Computed values

| crystal | symmetry | case | theory | remark | result | experiment |
|---|---|---|---|---|---|---|
| MoW | Cmme | - | GGA-PBEsol | - | volume 15.5 A^3/atom | - |
| AlBiPd6 | P4/mmm | under uniaxial strain of -0.5% in the [001] direction | GGA-PBEsol | - | volume 15.5 A^3/atom | - |
| luzonite-type As4Ga3In | - | - | GFN1-xTB (tight binding) | - | bulk modulus K 61 GPa | - |
| MnAs2FeO6 | R3m | - | PW91 | doubtful: it includes the strain energy of another functional's geometry | E_f -1.26 eV atom⁻¹ | - |
| Cl6GaLiPd | P-31c | - | GGA-PBEsol | - | calculated VBM–CBM gap 0.00 eV | - |
| W2Mo2SeS7 | Cm | +3% biaxial strain in the (100) plane, other dimensions held | GFN1-xTB (tight binding) | - | calculated VBM–CBM gap 0.29 eV | - |
| AuCd3 | Pm-3m | - | GGA-PBE | - | N(E) within ~0.2 eV of EF 0.322 states/eV per atom | - |
| HgS2Zn | Cm | +1.6% (001) biaxial strain | GLLB-SC | - | hole eff. mass (directional harmonic avg.) 0.294 m_e | - |
| KLaO2 | R-3m | under 10 GPa | PET-OMat-S (machine-learned potential) | - | volume 19.9 A^3/atom | KLaO2 (R-3m) at ambient pressure: volume = 18.49 Å³/atom (diffraction) |
| AgCsF3 | I4/mcm | +2.4% (001) biaxial strain | CHGNet 0.3.0 (machine-learned potential) | - | volume 20.2 A^3/atom | unstrained AgCsF3 (I4/mcm): volume = 17.94 Å³/atom (diffraction) |
| CuAlO2 | R3m | at 4.5 GPa | GGA-PBE | - | volume 9.6 A^3/atom | CuAlO2 (R-3m) at ambient pressure: volume = 10.04 Å³/atom (diffraction) |
| NbSi6Ta2 | C222 | - | GGA-PBE | - | unit cell dimension a 4.810 Å; length of lattice vector b 8.335 Å; c 6.606 Å; D_calc 7.816 g/cm³; mean nearest-neighbour (NN) spacing 2.585 Å; min. Nb–1NN distance 2.615 Å | - |